formula & space group & case & theory & remark & result & experimental value \\
\hline
WRuO4 & P-421m & - & DFT (PBEsol) & - & volume per atom 10.7 A^3/atom & - \\
KMgSb & P63mc & - & MACE-MPA-0 (machine-learned potential) & - & ΔHf -0.39 eV per atom & - \\
HInO2 & Pmn21 & - & MACE-MPA-0 (machine-learned potential) & - & volume per atom 10.4 A^3/atom & volume = 9.80 Å³/atom (diffraction) \\
rock-salt silver monochloride & - & I_Cl, 1 of 16 replaced & HSE06@PBE & - & computed largest eigenvalue gap in the neighborhood of the Fermi level 2.142 eV; computed ε(lowest unoccupied) − ε(highest occupied) 2.142 eV & undoped AgCl (rock-salt, Fm-3m): band gap = 3.2 eV (300 K, indirect) \\
InN2Sc & P4/mmm & (110) slab, 11.5 Å thick layer & r2SCAN+SOC & doubtful: it includes the strain energy of another functional's geometry & E_surf 1.15 J/m² & - \\
AgCrS4Ti & Imma & - & MACE-MPA-0 (machine-learned potential) & - & ΔHf -0.83 eV per atom & - \\
MgO2Zn & P3m1 & (11-20) slab, 8.2 Å thick layer & r2SCAN+rVV10 & - & valence band maximum below the vacuum level 5.85 eV & - \\
LiZn3 & P63/mmc & (0001) slab, 6.4 Å thick layer & DFT (r2SCAN) & - & WF 4.27 eV & - \\
CHgOSn & R3m & - & r2SCANh & - & computed smallest direct gap 0.255 eV & - \\
SeSnTi & P3m1 & (11-20) slab, 8.4 Å thick layer & DFT (r2SCAN) & - & WF 4.49 eV & - \\
Cr3Si & Pm-3n & neutral Cr-on-Si antisite, 32-atom cell, Si-rich & DFT (r2SCAN) & - & formation enthalpy 2.75 eV & - \\
nickel disilicide (NiSi2) & - & film, in (111) orientation,, thickness ≈ 12 Å, V substituted for the outermost Si & WC & - & N(E) within ~0.2 eV of EF 0.597 states/eV per atom; degree of spin polarisation around EF 76.13 %; max. atomic spin moment ms 1.223 μ_B & - \\
CoCu2 & I4/mmm & (001) slab, 5.6 Å thick layer & RPBE & - & N(E) within ~0.2 eV of EF 0.865 states/eV per atom; degree of spin polarisation around EF -59.63 %; max. atomic spin moment ms 1.689 μ_B & - \\
CdNi4O8Zn & I-4 & - & DFT (PBE) & - & total magnetic moment per atom 0.29 μB per atom & - \\
willemite-II Si3N4 & I-43d & O substituting for N, 3.12% O & DFT (PBEsol) & - & cell parameter a 6.464 angstrom; mean dopant–neighbour distance over the 3 closest atoms 1.824 angstrom; change in cell volume per atom 0.339 % & - \\
hcp metallic silver & - & (11-20) slab, 5.9 Å thick layer & SCC-DFTB (tight binding) & - & E_surf 1.18 J/m² & Ag (Fm-3m): mean surface energy = 1.14 J/m² (crystal-vapor) \\
CuI & P3m1 & sheet, 3 layers & PBE+D3(BJ) & - & valence band maximum below the vacuum level 4.73 eV & CuI (F-43m): ionisation energy = 6 eV (photoemission threshold) \\
CoGeIrSi & P21 & (001) slab, 9.5 Å thick layer & DFT (PBE) & - & mean distance to the closest neighbouring atom 2.366 angstrom; slab thickness d between the centres of the outermost atoms 8.954 angstrom; minimum distance between any two atoms 2.260 angstrom & - \\
AlAsGa2Sb2 & P3m1 & Cd_Al, 1 of 4 replaced & DFT (r2SCAN) & - & energy of substitution 0.99 eV & - \\
Ca2O6SSe & Pmn21 & - & DFT (PBE) & doubtful & electron band mass 1.86 mₑ & - \\
S2Se2SnZr & Cm & two-dimensional (2D) nanosheet, 2 ML & PBE+D3(BJ) & - & mean distance to the closest neighbouring atom 2.595 angstrom; height difference Δz between the highest and lowest atoms 9.235 angstrom; mean interlayer distance 5.985 angstrom & - \\
ZnO & P42/mnm & (100) surface, 8.3 Å film & DFT (r2SCAN) & - & electron affinity χ 4.14 eV & ZnO (P63mc): electron affinity = 4.4 eV \\
CdHgSe2 & P3m1 & - & DFT (PBE) & - & volume per atom 30.3 A^3/atom & - \\
cobalt monoboride (CoB) & Pnma & (100) slab, 5.1 Å thick layer & DFT (PBEsol) & - & N(E) within ~0.2 eV of EF 0.783 states/eV per atom & - \\
wurtzite AlAs & P63mc & (10-10) surface, 7.0 Å film & revPBE & - & valence band maximum below the vacuum level 5.20 eV & AlAs (F-43m): ionisation energy = 6 eV \\
Si4TiZr & P2/c & O_i×, 36 atoms per supercell & DFT (PBEsol) & - & maximum displacement of a host atom from its unrelaxed position 0.418 angstrom & - \\
anti-CdI2-type dititanium monoxide & - & - & SevenNet-l3i5 (machine-learned potential) & - & ΔHf -1.84 eV per atom & - \\
CuO2Sn & P4mm & - & vdW-DF2 & - & average electron speed at the Fermi level 3.483 10⁵ m/s & - \\
Al6NiRu & P-6m2 & - & DFT (LDA) & - & N(E) within ~0.2 eV of EF 0.347 states/eV per atom; G_VRH 44.94 GPa; isotropic Young's modulus in the Voigt–Reuss–Hill (VRH) scheme 121.8 GPa; single-crystal elastic constant C11 207.8 GPa; single-crystal elastic constant C12 167.6 GPa; single-crystal elastic constant C13 53.42 GPa & - \\
Ge2Bi2Se5 & P-3m1 & - & PBE0@PBE & doubtful: the k-mesh, or the interpolation on it, may be too coarse & computed band-gap energy 1.35 eV & - \\
In4Ga2Al2Sb5As3 & Pm & - & DFT (LDA) & - & mass per unit volume 5.397 g/cm3; mean distance to the closest neighbouring atom 2.589 angstrom; cell parameter a 7.482 angstrom; unit cell dimension b 4.321 angstrom; length of lattice vector c 14.36 angstrom; angle β between the conventional lattice vectors a and c 100.0 ° & - \\
face-centered cubic platinum & - & (001) slab, 9.9 Å thick layer & PBE+SOC & - & N(E) within ~0.2 eV of EF 1.684 states/eV per atom & - \\